Calculated properties

When ZnSn2SiO5 (P2_1, monoclinic) is calculated with r²SCAN+rVV10, the D_calc is 5.06 g/cc, the E_hull (compound itself excluded from the hull) is 60 meV per atom and the cohesive energy Ec is 5.07 eV/atom. When ScGeO2(BO3) (P2_1/c, monoclinic) is calculated with r2SCAN, the formation enthalpy is -2.70 eV/atom. When a (10-10)-oriented surface of Hf3GeC2 (P6_3/mmc, hexagonal) is calculated with r2SCAN, the electron work function is 3.81 eV. We ran HSE06 on AuGa3O6 (P2/m, monoclinic) and found that its total magnetic moment per atom is 0.00 Bohr magnetons per atom. When Sr4SnO5 (P2_1/m, monoclinic) is calculated with r2SCAN, the formation enthalpy is -2.66 eV/atom. We ran r²SCAN+rVV10 on Sr2C2S (R-3m) and found that its D_calc is 3.37 g/cc, its E_hull (compound itself excluded from the hull) is 47 meV per atom and its cohesive energy Ec is 5.53 eV/atom. When HgMnS2 (C2/m, monoclinic) is calculated with r2SCAN, the K0 is 37 GPa. When Ca2Ag2SiO5 (P-1, triclinic) is calculated with r2SCAN, the D_calc is 4.31 g/cc, the E_hull (compound itself excluded from the hull) is 164 meV per atom and the cohesive energy Ec is 5.09 eV/atom. We ran r²SCAN+U on Mn2InUO6 (R3) and found that its modulus of rigidity (G) is 57 GPa and its E is 151 GPa. We ran r2SCAN on Cu3InO6 (R-3m, rhombohedral) and found that its volume per atom is 12.8 Å^3/atom. When Pu5AgHg2 (I4/mmm, tetragonal) is calculated with r2SCAN, the formation enthalpy is -0.23 eV/atom. We ran HSE06 on KV3O8 (P21/m) and found that its calculated band-gap energy is 3.02 eV. In the lab, it shows a band gap of 1.91 eV (powder, diffuse reflectance).